DFT results

## TiPtSi2 [Pmn21], (100) surface, 6.1 Å film
DFT (PBE) results
WF: 4.55 eV

## In₃Ag₅ [P3̄m1]
DFT (LDA) results
calculated Eg: 0.00 eV

## MoSeTe [P6₃mc], 2D form, 4 layers
PBE+D3(BJ) results
average distance from each atom to its closest neighbor: 2.598 Å
thickness t measured between outermost atomic centres: 23.31 Å
average interlayer distance d: 6.604 Å

## TaMoS2Se2 [P3m1], P substituting for Se (next to 3 Mo), 1 in 8
rVV10 results
density of states N(E) averaged over approximately EF ± 0.4 eV: 0.473 states/eV per atom

## GaIn₂N₃ [I4̄m2], (100) facet, 5.2 Å film
DFT (PBE) results
surface formation energy: 1.41 J/m2

## ReW₃ [Immm], (010) facet, 6.6 Å film
EAM (force field) results
surface formation energy: 2.29 J/m2

## rhombohedral WS₂, 2D form, 3 layers
rSCAN results
remark: doubtful
IP: 5.26 eV
expt.: WS2 (R3m): ionisation energy = 5.74 eV (film, 1 layer)

## In2AlP2Sb [P3m1], Se substituting for P (next to 1 Al and 3 In), 1 in 8
DFT (PBEsol) results
a-axis lattice constant: 4.231 Å
unit-cell parameter c: 10.40 Å
mean dopant-site bond length (CN = 4): 2.672 Å
per-atom volume change ΔV/V0: 1.823 %

## α-MoO₃ [Pnma], 2D form, 1 layer
HSE06@PBE results
IP: 9.57 eV
expt.: MoO3 (Pnma): ionisation energy = 9.5 eV

## Al2PAs [R3m], In substituting for Al (next to 1 As and 3 P), 1 in 14
DFT (PBEsol) results
substitution energy: 0.61 eV

## orthorhombic LaScO3 [Pnma]
WC results
calculated Eg: 3.93 eV
expt.: band gap = 6.0 eV (onset of optical conductivity)

## ZrCdN₂ [R3̄m], (101̄0) facet, 3.8 Å film
DFT (PBE) results
EA: 4.21 eV